- Ag₈LuKSb₄ (space group C2/m, monoclinic): DFT-PBE atomic volume 22.8 Å^3/atom
- CeZrNi4 (space group F-43m): SevenNet-0 (machine-learned potential) atomic volume 14.7 Å^3/atom
- 2H-molybdenum ditelluride, under 1 GPa: rev-vdW-DF2 atomic volume 24.7 Å^3/atom [experimental value: MoTe2 (P63/mmc) at ambient pressure: volume 24.96 Å³/atom (diffraction)]
- Nb (space group Im-3m): DFT-PBEsol atomic volume 17.5 Å^3/atom [experimental value: volume 18.07 Å³/atom (diffraction)]
- NiCo₃Si₄ (space group R3, rhombohedral), +3% uniaxial strain parallel to [11̄00]: GFN1-xTB (tight binding) atomic volume 11.8 Å^3/atom
- YScN2 (space group P4/mmm): PET-MAD-S 1.6 (machine-learned potential) atomic volume 13.1 Å^3/atom
- Pb2ZrTiO6 (space group I4mm), +1.6% uniaxial strain along [001]: DFT-PBE atomic volume 14.3 Å^3/atom
- IrWO₄ (space group P4̄2₁m, tetragonal): PET-OMat-S (machine-learned potential) atomic volume 11.6 Å^3/atom
- Al₂GaSc₂Sb₅ (space group Imm2, orthorhombic): DFT (LDA) atomic volume 30.2 Å^3/atom
- PbZrO3 (space group P4mm): DFT-PBEsol atomic volume 14.4 Å^3/atom [experimental value: PbZrO3 (Pbam): volume 14.25 Å³/atom (300 K, diffraction)]
- Na2FeGeO4 (space group Pmn21): PBE+U atomic volume 14.2 Å^3/atom
- LiY3Pd2Mg2 (space group R-3m): PET-OMat-S (machine-learned potential) atomic volume 23.9 Å^3/atom
- BiSbS3 (space group R3m): SevenNet-l3i5+D3(BJ) (machine-learned potential) atomic volume 24.0 Å^3/atom
- gallium antimonate (GaSbO₄) (space group P3₁21, trigonal): DFT (LDA) atomic volume 14.0 Å^3/atom
- InMg₅ (space group P6̄2m, hexagonal), -0.75% uniaxial strain parallel to [0001]: PET-MAD-S 1.6 (machine-learned potential) atomic volume 22.4 Å^3/atom
- MgCdSe2 (space group I-42d): DFT (LDA) atomic volume 26.7 Å^3/atom
- alpha-quartz silica, -3% (0001) biaxial strain: BKS (force field) atomic volume 12.1 Å^3/atom [experimental value: unstrained SiO2 (P3121): volume 12.58 Å³/atom (diffraction)]
- iron (Fe) (space group I4/mmm, tetragonal): SevenNet-0 (machine-learned potential) (remark: doubtful) atomic volume 10.7 Å^3/atom [experimental value: Fe (Im-3m): volume 11.78 Å³/atom (298 K, diffraction)]
- Ge₃SSe₂ (space group P3̄m1, trigonal): DFT-PBE atomic volume 21.8 Å^3/atom
- GeSi₂O₆ (space group C2, monoclinic), -0.8% (100) biaxial strain: DFT-PBEsol atomic volume 12.9 Å^3/atom
- A15 GaMo₃, under 4.5 GPa: DFT-r2SCAN atomic volume 14.8 Å^3/atom [experimental value: GaMo3 (Pm-3n) at ambient pressure: volume 15.06 Å³/atom (65 K, diffraction)]
- MoTiTe₄ (space group P6̄m2, hexagonal), -1.2% (0001) biaxial strain: DFT (LDA) atomic volume 24.2 Å^3/atom
- α-titanium (space group P6₃/mmc, hexagonal), under 12 GPa: DFT-PBE atomic volume 15.9 Å^3/atom [experimental value: Ti (P63/mmc) at ambient pressure: volume 17.66 Å³/atom (diffraction)]
- Ga₁₂Th (space group Fm3̄m, cubic): DFT-r2SCAN atomic volume 22.0 Å^3/atom
- Pd3As (space group I-4), -1% biaxial strain in the (001) plane: DFT-r2SCAN atomic volume 15.3 Å^3/atom
- calcium sulfate (CaSO₄) (space group F4̄3m, cubic): SevenNet-0 (machine-learned potential) atomic volume 25.8 Å^3/atom [experimental value: CaSO4 (Cmcm): volume 12.63 Å³/atom (diffraction)]
- diamond-cubic germanium, under 3 GPa: Tersoff (force field) atomic volume 21.8 Å^3/atom [experimental value: Ge (Fd-3m) at ambient pressure: volume 22.63 Å³/atom (diffraction)]
- L12 Ni₃Mn (space group Pm3̄m, cubic), +0.5% (111) biaxial strain: PET-OMat-S (machine-learned potential) atomic volume 11.3 Å^3/atom [experimental value: unstrained Ni3Mn (Pm-3m): volume 11.60 Å³/atom (diffraction)]
- Ga₂Al₂Sr (space group P3̄m1, trigonal): RPBE (remark: doubtful: the k-mesh, or the interpolation on it, may be too coarse) atomic volume 25.5 Å^3/atom
- WZrS₂ (space group Pmm2, orthorhombic), -2% uniaxial strain parallel to [010]: PET-MAD-S 1.6 (machine-learned potential) atomic volume 15.9 Å^3/atom
- BiKF₄ (space group R3̄m, rhombohedral): SevenNet-l3i5 (machine-learned potential) atomic volume 17.7 Å^3/atom
- SrCaMn2Bi4 (space group P4mm): DFT-PBE (remark: not the ground state) atomic volume 28.8 Å^3/atom